formula; symmetry; system; theory; remark; result; experiment
LiTlCd2Te4; I-42m; -; DD-r2SCANH with spin-orbit coupling; -; excess of the least direct gap over the band gap by DD-r2SCANH 0.00 eV; -
Mg3Te2Se; Cc; -; r2SCAN+rVV10; -; "density-of-states mass of the electrons 0.20 mₑ; density-of-states mass of the holes 2.61 mₑ; electrons' least distance to the next band, among the states near their edge 0.88 eV; electron mass in the lightest direction 0.21 mₑ; electron mass in the heaviest direction 0.21 mₑ; distance from the electrons' edge to the other spin's 0.00 eV"; -
CoNi3Pt2; C2/m; -; r²SCAN; -; net magnetic moment 0.84 μB/atom; -
Ge₂Ta; Fddd, No. 70; -; r²SCAN; -; volume 16.2 Å³/atom; Ge2Ta (P6222): volume 15.79 Å³/atom (diffraction)
AuBaLaSi₂Zn; P3m1, No. 156; -; r²SCAN; -; "shear modulus 37 GPa; Young's modulus 94 GPa"; -
PtTi₃; Pm3̄n, No. 223; (211) facet; r²SCAN; -; surface energy 2.18 J/m2; -
Ti6Fe5In2; Cmmm; -; r²SCAN; the magnetic order is undecided; "largest atomic moment 1.90 μB; magnetisation 0.10 T; size of the spin polarisation at Fermi level 23 %"; -
SmNb3O9; Pna21; -; r²SCAN; -; volume 11.8 Å³/atom; -
ordered Hg₀.₅Cd₀.₅S; I4̄2d, No. 122; -; r2SCAN+rVV10; -; formation energy -0.49 eV/atom; -
Fe₄Ga; I4/m, No. 87; -; r²SCAN; -; "largest atomic moment 2.73 μB; magnetisation 1.99 T; size of the spin polarisation at Fermi level 48 %; lead of parallel spins over the best other order 176 meV per magnetic atom"; -
N₇RbSc₃Ti₃; R3m, No. 160; -; r²SCAN; -; volume 11.5 Å³/atom; -
BaKMoO₆Sc; F4̄3m, No. 216; -; r²SCAN; -; "density 5.18 g/cm³; energy above competing phases 38 meV/atom; cohesive energy 5.83 eV/atom"; -
ordered In₀.₂₅Ga₁.₇₅O₃; P1̄, No. 2; -; HSE; -; net magnetic moment 0.00 μB/atom; -
AlBCuLiS₄; Pc, No. 7; -; HSE; -; calculated least direct gap 3.76 eV; -
BiO₂SSb; P2₁/m, No. 11; -; r2SCAN+D4; -; "shear modulus 14 GPa; Young's modulus 35 GPa"; -
orthorhombic CMo₂; -; dilute limit of Lu doping; r²SCAN; -; "heat of solution of Lu on Mo's site -0.35 eV; heat of solution of Lu on Mo's site at saturation 0.85 eV; change of volume by one atom of Lu on Mo's site 6.2 Å³"; -